Calculated properties

When rhombohedral GaGeS4Sb [R3m] is calculated with LDA, the energy of formation is -0.43 eV per atom.

We ran PBEsol on cristobalite-type BPO4 [I-4] (-0.8% biaxial strain in the (001) plane) (remark: doubtful) and found that its hole mass (harmonic mean over directions) is 3.691 m_e.

When orthorhombic calcium carbonate [Pnma] (+1.6% biaxial strain in the (001) plane, other dimensions held) is calculated with PBEsol (remark: doubtful: the differences between the cells may be largely numerical noise or rounding), the mean electron mass is 1.40 electron masses.

We ran PBE on tetragonal La2O6PbSn [I4/m] and found that its energy of formation is -2.22 eV per atom.

When Co3NiGe4 [R3] (-1.6% biaxial strain in the (0001) plane) is calculated with LDA, the energy relative to the unstrained cell is 6.279 meV/atom and the mean in-plane stress, positive in tension is -5.467 GPa.

We ran PBEsol on Y2C3 [I-43d] and found that its volume is 13.5 Å³ per atom.

We ran PET-OMat-S (machine-learned potential) on cubic cadmium metal [Fm-3m] and found that its volume is 22.7 Å³ per atom. In experiments on Cd (P63/mmc), the volume is 21.59 Å³/atom (diffraction).

When MgCd2HgSe4 [Cm] is calculated with HSE06@PBE, the theoretical band gap is 1.40 eV.

We ran MACE-MPA-0 (machine-learned potential) on tetragonal AgZr2 [I4/mmm] (+2% uniaxial strain along [100], other dimensions held) and found that its energy relative to the unstrained cell is 4.065 meV/atom and its uniaxial stress, positive in tension is 3.035 GPa.

When LaVO2S [P4/mmm] is calculated with PBE (remark: not the ground state), the volume is 14.8 Å³ per atom.

We ran PBEsol on orthorhombic Ga2MnTi [Cmmm] (+0.75% biaxial strain in the (001) plane) and found that its net moment is 0.57 μB per atom.

When GeHf3O8 [P2/m] is calculated with MACE-MPA-0 (machine-learned potential), the energy relative to the Pmmm order is -7.466 meV/atom.

We ran r2SCAN on rhombohedral Li2NbO6Ta [R-3] and found that its mean electron mass is 0.64 electron masses.

When Mn2STe [P3m1] is calculated with PBE (remark: doubtful), the energy of formation is -0.32 eV per atom.

When orthorhombic Ag2CdTl [Pmm2] is calculated with LDA (remark: doubtful: it includes the strain energy of another functional's geometry), the energy of formation is 0.11 eV per atom.

We ran PBE on KLiTa2O6 [R3] (remark: doubtful: it includes the strain energy of another functional's geometry) and found that its energy of formation is -2.61 eV per atom.

We ran PBEsol on perovskite AlNTi3 (+3% uniaxial strain along [110]) (remark: without LO-TO splitting) and found that its top optical phonon is 680 cm⁻¹.

We ran PBE+D3(BJ) on cubic Al3Te4 [Fd-3m] (on the lattice of In3Te4) and found that its density of states within about 0.4 eV of the Fermi level is 0.340 states/eV per atom.

When monoclinic Cd2Cl3P3Ti2 [C2/m] is calculated with PBE+D3(BJ) (remark: doubtful), the mean electronic relative permittivity is 14.14 and the long-wavelength refractive index (mean over directions) is 3.760.

We ran PBE on tetragonal Ba2NbO6Ru [P4/mmm] (+1.6% biaxial strain in the (110) plane) (remark: doubtful) and found that its spin polarisation near the Fermi level is -37.65 % and its largest spin moment on one atom is 0.984 μB.

We ran r2SCAN on hexagonal dinickel germanide [P6_3/mmc] (+3% uniaxial strain along [0001]) and found that its density of states within about 0.2 eV of the Fermi level is 0.590 states/eV per atom.

When monoclinic MgS3Se3Zn5 [Pm] is calculated with PBE, the volume is 22.9 Å³ per atom.

We ran r2SCAN on tetragonal GePb6Sn [P-42m] (-0.75% biaxial strain in the (001) plane) and found that its lattice constant a is 6.676 Å, its lattice constant c is 6.875 Å, its density is 7.774 g/cm³, its mean distance to the nearest neighbour is 2.856 Å, its shortest distance from Pb to its first shell of neighbours is 2.791 Å and its longest distance from Pb to its first shell of neighbours is 2.984 Å.

We ran PBE on orthorhombic O9TeW2 [Cmmm] (-1.2% uniaxial strain along [100]) and found that its longest distance from Te to its first shell of neighbours is 1.926 Å and its mean transverse strain is 0.167 %.